Simulation summary

| compound | symmetry | system | theory | result | experiment |
|---|---|---|---|---|---|
| Al₉Cu₂Ir | P4/mmm, no. 123 | point defect V(Al)⁰ (site 1 of 4), 48-atom cell, from the pure elements | PBEsol | formation energy 0.46 eV | - |
| MgZnAl4O8 | Amm2 | - | HSE06+BSE | binding energy of the lowest direct exciton 0.634 eV; energy of the lowest bright exciton 5.547 eV; refractive index at 589 nm with excitons 1.854 | - |
| SnCdO₃ | Pnma, no. 62 | point defect Bi(Sn), 12.5% Bi | TM | computed widest gap near the Fermi level 1.001 eV; computed gap between filled and empty levels 0.000 eV | undoped SnCdO3 (Pnma): optical gap = 3.0 eV (at an unstated temperature) |
| TeSe (001) | P2₁2₁2₁, no. 19 | 16.8 Å film | LDA | ionization potential 4.83 eV | - |
| Sn₂S₃Se | - | two-dimensional (2D) nanosheet | HSE06 | electron affinity 5.02 eV | - |
| Pd₂RbF₅ | Imma, no. 74 | point defect V(F)⁰ (site 2 of 2), 32-atom cell | HISS | density of states within about 0.4 eV of the Fermi level 0.132 states/eV per atom | - |
| Rb₄CsF₅ | C2/m, no. 12 | - | HSE06 | lattice constant a 13.53 Å; lattice constant b 4.075 Å; lattice constant c 9.999 Å | - |
| GaTa₂C MAX phase | P6₃/mmc, no. 194 | point defect Na(Ta), 1 in 16 | optB88-vdW | density of states within about 0.4 eV of the Fermi level 0.340 states/eV per atom | - |
| Ag₂SrTe₂ (10-11) | P-3m1, no. 164 | 10.6 Å film | HSE06 | computed band gap 1.96 eV | - |
| Cs2Ca2PSb | P4mm | - | r²SCAN | shear modulus (Hill average) 10.72 GPa; Young's modulus (Hill average) 27.28 GPa; elastic constant C11 43.64 GPa; elastic constant C12 6.53 GPa; elastic constant C13 12.53 GPa; elastic constant C33 30.15 GPa | - |
| FeCo6Ni2 | Immm | (010) surface, 11.0 Å film | r²SCAN | surface energy 2.57 J/m2 | - |
| AlCdAgTe₃ (010) | Cm, no. 8 | 6.6 Å film | PBEsol | computed band gap 0.85 eV | - |
| ZrSe₂ | P4/nmm, no. 129 | point defect Bi(Se) (8-fold site), 1 in 16 | N12 | substitution energy 1.79 eV | - |
| Nb3Ru4In | R-3m | Cu substituting for Ru (next to 1 In, 7 Nb and 6 Ru), 1 in 16 | HSE12s | density of states within about 0.4 eV of the Fermi level 0.377 states/eV per atom | - |
| LaMoN3 | P21/m | - | HSE06 | density 5.507 g/cm³; mean distance to the nearest neighbour 1.969 Å; lattice constant a 5.784 Å; lattice constant b 3.876 Å; lattice constant c 7.873 Å; β of the conventional cell 108.9 ° | - |
| MgCaGe (001) | Pnma, no. 62 | 4.1 Å film | HSEsol+SOC | computed smallest direct gap 0.698 eV | - |